Within PBEsol, GaZn₂AgS₂Se₂ in Cm is found to have a cell volume per atom of 21.8 Å^3/atom. Within PBEsol, HgPbSe₂ in P3m1 is found to have a calculated min. direct gap of 0.493 eV. CoAl in Pnma was studied in PBEsol, where its Debye temperature from elastic constants equals 419.7 K. Experimentally, CoAl (Pm-3m) has a Debye temperature of 630 K (calorimetric, adiabatic low-temperature calorimetry). molybdenum diselenide in P4₂/mnm was studied in r2SCAN, where its density of states within about 0.2 eV of the Fermi energy equals 0.675 states/eV per atom. YScO4 in Cm (+0.5% biaxial strain in the (001) plane) was studied in AM05, where its calculated bandgap equals 3.47 eV. Within TASK, delafossite ScCuO2 in R-3m is found to have a CBM effective mass of 0.73 m₀. Within MACE-MPA-0 (machine-learned potential), BiScIn in P4/nmm (remark: without LO-TO splitting) is found to have an ω_max(Γ) of 172 cm⁻¹. Within r2SCAN, Mn2In3 in P4/m (remark: not the ground state) is found to have a D_calc of 7.433 g/cm^3, an avg. NN distance rNN of 2.996 Å, a cell length a of 6.910 Å, a c-axis length of 4.251 Å and a mean distance between the manganese site and the 12 closest atoms of 3.054 Å. Within PET-OMat-S (machine-learned potential), FeCr in Pmma is found to have a lowest zone-center optical phonon frequency (negative if imaginary) of -27.81 cm⁻¹. Within HSE06+D3, C₆H₄F₈N₂O₆ in P1̄ (under biaxial strain of -0.8% in the (100) plane) is found to have a calculated bandgap of 6.33 eV. SnCdCl₆ in P312 was studied in PBEsol+D3, where its calculated bandgap equals 1.24 eV. Within r2SCAN, hafnium germanate in I4̄m2 (remark: doubtful: two programs disagree under PBEsol) is found to have a heat of formation of -2.68 eV per atom. Ba2Au4InSi3 in P-4m2 was studied in HISS, where its density of states within about 0.2 eV of the Fermi energy equals 0.364 states/eV per atom. Bi₂LaCu₂Ag in P3̄m1 was studied in MACE-MPA-0 (machine-learned potential), where its C11 equals 93.95 GPa, its C12 equals 52.57 GPa, its C13 equals 49.54 GPa, its C33 equals 94.57 GPa and its C44 equals -1.85 GPa. Within MN12-SX, Sb₂AsS₂ in C2/m is found to have a calculated min. direct gap of 1.049 eV. Within MACE-MPA-0 (machine-learned potential), Al₄Co₈Nb₃Ta in Pm3̄m (remark: without LO-TO splitting) is found to have an ω_max(Γ) of 338 cm⁻¹.